* PdRaI6 in #166: LAK mean atomic volume 42.2 A^3/atom
* NaIn2Cl3 in Immm: PBEsol static εr 24.8
* Pt3O8 in #148: SevenNet-0 (machine-learned potential) heat of formation -0.20 eV atom⁻¹
* Ba4Se2BrCl3 in #8: r2SCAN (remark: doubtful) average electron effective mass 0.62 mₑ
* AgCoBa2C in #123: mBEEF density of states within about 0.2 eV of the Fermi energy 0.554 states/eV per atom
* HfZrSe2Te2 in P-6m2: rVV10 bulk modulus B 34 GPa
* grumiplucite (Bi2HgS4) in #12: HSE06 mean atomic volume 26.5 A^3/atom; vs experiment: volume 25.32 Å³/atom (diffraction)
* MoSeTe in R3m, -1.5% biaxial strain in the (0001) plane: rev-vdW-DF2 strain perpendicular to the (0001) plane 1.042 %
* VMoTe4 in #187: r2SCAN0 net spin moment 0.17 Bohr magnetons per atom
* MgIrZn in I4mm: PET-OMAD-S (machine-learned potential) (remark: without LO-TO splitting) ω_max(Γ) 309 1/cm
* MgB2C2 in I4/mcm: PBEsol hole effective mass (harmonic mean over directions) 0.367 mₑ
* TiZr2Mg in #123: MACE-MPA-0 (machine-learned potential) lowest optical-branch frequency at the BZ center (negative for an imaginary mode) 103.3 1/cm
* IrRuNb in #194: PBEsol mean atomic volume 15.1 A^3/atom
* BaSrMg2 in P4/mmm: HSE06 bulk modulus B 18 GPa
* ordered La2Se2.5S0.5 in #6: HSE06 lowest optical-branch frequency at the BZ center (negative for an imaginary mode) 54.93 1/cm
* SrBaC2O6 in #6: HSE06+BSE lowest direct exciton binding energy 2.491 eV, BSE refractive index at 589 nm 1.739
* Mg2GeSiN4 in I-4: B3PW91 theoretical minimum direct energy gap 5.282 eV
* Zn2CaSi2 in #194: PET-OMAD-S (machine-learned potential) heat of formation -0.12 eV atom⁻¹
* WNb3O8 in #160: r2SCAN+D3(BJ) (remark: doubtful: the cell and its end members may not have kept one structure) NbO2–WO2 mixing energy (R3m endmembers as reference) 7.083 meV atom⁻¹
* Ni2CoMnTe8 in #12: LDA (remark: not the ground state) density of states within about 0.4 eV of the Fermi energy 0.626 states/eV per atom, spin polarization P close to the Fermi level -13.83 %, maximum local spin moment 2.648 μ_B
* Al2GaIn2N5 in #119: PET-OMAD-S+D3(BJ) (machine-learned potential) heat of formation -0.73 eV atom⁻¹
* IrTa3 in #223, fixed Mo3Ir cell: r2SCAN density of states within about 0.2 eV of the Fermi energy 0.371 states/eV per atom
* TaW4Ti in Cmm2: HSE06 theoretical band gap Eg 0.00 eV
* CuPt-ordered Ga0.5Al0.5As, -0.75% equibiaxial strain in (0001): r2SCAN strain perpendicular to the (0001) plane 0.348 %
* GaInSbN in #129: r2SCAN ρ 6.570 g/cm³, average nearest-neighbour interatomic distance 2.341 Å, length of lattice vector a 5.034 Å, cell parameter along the c axis 6.389 Å, average of the 10 shortest interatomic distances from the N site 3.040 Å
* α-V2O5 in Pmmn: r2SCAN+rVV10 (remark: doubtful: it includes the strain energy of another functional's geometry) heat of formation -2.51 eV atom⁻¹; vs experiment: formation enthalpy -2.31 eV/atom (298 K)
* B4NP3 in P3m1: PBEsol mean atomic volume 10.2 A^3/atom
* VZrSb in #139: r2SCAN+SOC heat of formation -0.54 eV atom⁻¹
* MoCr2Nb2Ta in #65, +2.4% biaxial (010) strain at constant perpendicular cell length: CHGNet 0.3.0 (machine-learned potential) strain energy 24.39 meV atom⁻¹, mean in-plane stress (negative in compression) 9.577 GPa
* NbZr2CN in #5: r2SCAN+SOC mean atomic volume 14.1 A^3/atom
* Nb5MoN6 in #189: HSE06 heat of formation -1.09 eV atom⁻¹
* NbTiSiC in #186: r2SCAN+SOC density of states within about 0.2 eV of the Fermi energy 0.399 states/eV per atom